Simulation summary

CsLuCdSe3 (Cmcm)
functional: HSE06@PBE
calculated band gap: 2.98 eV

vanadium digermanide (Pnma, orthorhombic)
functional: HSE12
density of states within about 0.4 eV of the Fermi level: 0.408 states/eV per atom

Al2WZr2 (P4/mbm, tetragonal), on the lattice of Zr2WSi2
functional: r2SCAN meta-GGA
mean distance to the nearest neighbour: 2.561 Å
mean distance from the Al site to its 9 nearest neighbours: 2.692 Å

Co3CuSe4S4 (C2/m), +4.5% shear strain between [010] and [100]
functional: HSE06 hybrid DFT
calculated band gap: 0.00 eV

Eu3Sn2Se2Te3 (C2/m), on the lattice of Cd3Sn2Se2Te3
functional: HSE06 hybrid DFT
magnetic moment: 2.10 μB per atom

ordered In0.875Al0.125Sb (Amm2, orthorhombic), -1% uniaxial strain along [010]
functional: HSE06 hybrid DFT
calculated smallest direct gap: 0.503 eV
energy relative to the unstrained cell: 0.721 meV/atom
uniaxial stress, positive in tension: -0.677 GPa

CuZn5 (Cmmm, orthorhombic)
functional: r2SCAN meta-GGA
volume: 13.6 Å³ per atom

AgNi (Pmma, orthorhombic)
functional: rSCAN
remark: doubtful
mean Fermi velocity: 2.718 10⁵ m/s

TiCu5 (F-43m)
functional: WC
density of states within about 0.2 eV of the Fermi level: 0.710 states/eV per atom

Co2GeMoSi2Ti3 (Amm2, orthorhombic)
functional: DFT (PBEsol)
volume: 13.6 Å³ per atom

CoLaPSi (P4/nmm, tetragonal)
functional: PBEsol+DMFT
largest lasting moment of a d shell in the paramagnet: 0.276 μB
largest instantaneous moment of a d shell: 1.380 μB
mass enhancement of the quasiparticles: 1.369

Hf2C (P-3m1)
functional: r2SCAN+D3(BJ)-ATM
formation energy: -0.77 eV per atom

C2H8ClN5O (P-1), -3% uniaxial strain along [001]
functional: r2SCAN+D3(BJ)
volume: 9.4 Å³ per atom
experiment: unstrained C2H8ClN5O (P-1): volume 9.67 Å³/atom (120 K, diffraction)

cesium bisulfide (P2_1/m, monoclinic)
functional: vdW-DF2
formation energy: -0.94 eV per atom
experiment: CsHS (Pm-3m): formation enthalpy -263 kJ/mol, or -0.909 eV/atom (298 K)

AlInO8W2 (P-3m1, trigonal)
functional: MACE-MPA-0 (machine-learned potential)
remark: without LO-TO splitting
highest zone-center phonon: 981 cm⁻¹

ordered Hg0.2Mg0.8S (I-4, tetragonal)
functional: HSE06 hybrid DFT
lattice constant a: 9.022 Å
lattice constant c: 5.710 Å
density: 3.274 g/cm³
mean distance to the nearest neighbour: 2.458 Å
shortest distance from Hg to its first shell of neighbours: 2.567 Å
longest distance from Hg to its first shell of neighbours: 2.567 Å

Al3Ni2Ru (P-3m1, trigonal)
functional: DFT (PBEsol)
density of states within about 0.2 eV of the Fermi level: 0.510 states/eV per atom
elastic constant C11: 315.3 GPa
elastic constant C12: 139.8 GPa
elastic constant C13: 103.5 GPa
elastic constant C33: 357.8 GPa
elastic constant C44: 32.26 GPa

Zr2Sn2S5Se3 (P3m1), at 2 GPa
functional: HSE06+D3
volume: 22.7 Å³ per atom

PSb2Y3 (P-3m1, trigonal)
functional: r2SCAN meta-GGA
lattice constant a: 4.239 Å
lattice constant c: 10.56 Å
density: 5.469 g/cm³
mean distance to the nearest neighbour: 2.983 Å
shortest distance from P to its first shell of neighbours: 2.900 Å
longest distance from P to its first shell of neighbours: 2.900 Å

AlPd8 (I4/mmm, tetragonal)
functional: r2SCAN meta-GGA
volume: 14.8 Å³ per atom

C12H8AgN5O3 (C2, monoclinic)
functional: r2SCAN+D3(BJ)-ATM
electron effective mass: 2.55 electron masses

Co4PtNi4 (I4/mmm), -1.2% uniaxial strain along [100]
functional: r2SCAN meta-GGA
density of states within about 0.2 eV of the Fermi level: 0.824 states/eV per atom
spin polarisation near the Fermi level: -65.90 %
largest spin moment on one atom: 1.955 μB
energy relative to the unstrained cell: 1.510 meV/atom
uniaxial stress, positive in tension: -3.606 GPa

tungsten diarsenide (Cmc2_1, orthorhombic), -1% uniaxial strain along [001]
functional: r2SCAN meta-GGA
volume: 17.0 Å³ per atom

strontium iron niobate (C2/m, monoclinic), +2.4% uniaxial strain along [010], other dimensions held
functional: HISS
remark: not the ground state
largest spin moment on one atom: 4.252 μB
energy relative to the unstrained cell: 6.808 meV/atom
uniaxial stress, positive in tension: 7.225 GPa

CoGeO3 (R32)
functional: PBEsol+DMFT
largest lasting moment of a d shell in the paramagnet: 2.869 μB
largest instantaneous moment of a d shell: 2.894 μB

S2Sc6Se2Te5 (C2/m, monoclinic), at 1.5 GPa
functional: M08-SO
calculated band gap: 3.24 eV

Co5Ir3 (Pmm2, orthorhombic)
functional: DFT (PBEsol)
density of states within about 0.2 eV of the Fermi level: 1.218 states/eV per atom
spin polarisation near the Fermi level: 4.07 %
largest spin moment on one atom: 1.715 μB

rhombohedral elemental sulfur (R-3, rhombohedral), +0.75% biaxial strain in the (0001) plane
functional: r2SCAN meta-GGA
hole mass (harmonic mean over directions): 2.850 m_e

yttrium trichloride (Pmmn, orthorhombic)
functional: r2SCAN+D3(BJ)
volume: 27.1 Å³ per atom
experiment: YCl3 (C2/m): volume 31.05 Å³/atom (diffraction)

C8H9NOS (P-1, triclinic)
functional: SCAN+rVV10
calculated band gap: 3.77 eV

Se3TeTiZr (Cm, monoclinic), -3% biaxial strain in the (100) plane
functional: r2SCAN+rVV10
density of states within about 0.2 eV of the Fermi level: 0.217 states/eV per atom
energy relative to the unstrained cell: 18.14 meV/atom
mean in-plane stress, positive in tension: -3.814 GPa

La2NiSb (Pnma, orthorhombic)
functional: PET-OMat-S (machine-learned potential)
lowest optical phonon at the zone centre (negative if imaginary): 46.91 cm⁻¹